First-principles data

Li2TlCl3(010) surface (Immm, orthorhombic), 10.2 Å film | LDA | calculated smallest direct gap 3.922 eV
Ba2HfSe4(100) surface (I4/mmm, tetragonal), 12.8 Å film | r2SCAN+D3(BJ) | calculated smallest direct gap 1.250 eV
SrSnTeO6 (P312) | SCAN | calculated smallest direct gap 3.606 eV
Ba3Zn2P4(010) surface (C2/m, monoclinic), 4.3 Å film | r2SCAN+D3(BJ)-ATM | calculated smallest direct gap 0.669 eV
AgAsO3(110) surface (C2/m, monoclinic), 8.2 Å film | HSE06 | calculated smallest direct gap 3.070 eV
LiLa2NbO6 (P21/c, monoclinic) | HSE06 | calculated smallest direct gap 5.232 eV
Hf3TiSe8 (P2/m) | HSEsol | calculated smallest direct gap 0.790 eV
SrCa5O6(010) surface (C2/m, monoclinic), 5.1 Å film | HSE06 | calculated smallest direct gap 2.384 eV
Cd3Zn2S5(100) surface (Imm2, orthorhombic), 7.9 Å film | HSE06 | calculated smallest direct gap 2.924 eV
vacancy-ordered double perovskite Cs2TeCl6 (Fm-3m), (111) surface, 6.0 Å film | PBE0@PBE | calculated smallest direct gap 4.535 eV
SrHN (Cmcm, orthorhombic) | r2SCAN | calculated smallest direct gap 1.678 eV
Ca2AlTaO6 (P21/c), (010) surface, 5.4 Å film | mTASK (remark: doubtful) | calculated smallest direct gap 4.894 eV
Ag2GeSTe2 (Cmc21), (010) surface, 7.3 Å film | HSE12s | calculated smallest direct gap 1.526 eV
Cd2OSe (I-42d), (110) surface, 7.9 Å film | HSE06 | calculated smallest direct gap 1.713 eV
Ge2Si3 (C2/c), (110) surface, 4.7 Å film, hydrogen-capped | HSEsol | calculated smallest direct gap 3.690 eV
vacancy-ordered double perovskite Rb2ZrCl6 | sX-LDA | calculated smallest direct gap 4.623 eV
Ca2ZnNAs(100) surface (P21/m, monoclinic), 6.3 Å film | PBEsol+D3 | calculated smallest direct gap 0.741 eV
Ga5P2As2Sb(100) surface (C2, monoclinic), 13.4 Å film | HISS | calculated smallest direct gap 1.685 eV
HfTeH2 (R3m, rhombohedral) | sX-LDA | calculated smallest direct gap 0.971 eV
Cs2TeCl4Br2(100) surface (I4/mmm, tetragonal), 7.5 Å film | HSEsol | calculated smallest direct gap 3.551 eV
GaNbO4(010) surface (P2/c, monoclinic), 16.7 Å film | PBEsol | calculated smallest direct gap 2.887 eV
BiSbSe2Te (R3m, rhombohedral), sheet, 1 layer | HSE06@PBE | calculated smallest direct gap 1.598 eV; vs measured: bulk BiSbSe2Te (alloy, R-3m): band gap 0.16 eV (300 K, onset of infrared transmittance)
CdZn3S3Te (Cm), (010) surface, 7.9 Å film | HSE12s | calculated smallest direct gap 2.976 eV
MgGa2GeO6 (C2/c, monoclinic) | HSE06 | calculated smallest direct gap 4.112 eV